Simulation summary

VASP (PBE) run on 10 µm of 3C-BN, doped to 8e15 cm⁻³ finished: breakdown voltage = 3130 V, electrons' drift velocity at breakdown = 1.58 10⁷ cm/s, holes' ionisation threshold = 6.45 eV
r2SCAN run on Zr3Co3SnBi2 (space group I-4m2) finished: volume = 20 Å³/atom
r2SCAN run on CdPbSb2As4P8 (space group Pnma, No. 62) finished: formation energy = 0.0 eV/atom
r2SCAN run on LuRu3B2 (space group P6/mmm, No. 191) finished: volume = 13 Å³/atom; vs measured: volume 12.88 Å³/atom (diffraction)
r2SCAN run on Ba4Al2Zr2O11 (space group P63/mmc) finished: formation energy = -3.4 eV/atom
r2SCAN+rVV10 run on Cs3ScICl5 (space group Cc, No. 9) finished: net magnetic moment = 0.0 μB/atom
r2SCAN+rVV10 run on La2C2Cl (space group C2/c, No. 15) finished: surface energy of the lowest termination of the easiest face = 0.64 J/m²
PET-MAD corrected by r2SCAN, by classical dynamics run on monoclinic K3YF6 (remark: an upper limit) finished: log10 of F's tracer diffusion coefficient (or its upper limit) at 800 K in the perfect crystal, in dynamics under a potential corrected by DFT = -8.60 cm²/s, log ionic conductivity of F (or its upper limit) at 800 K in the perfect crystal = -3.76 log₁₀ of S/cm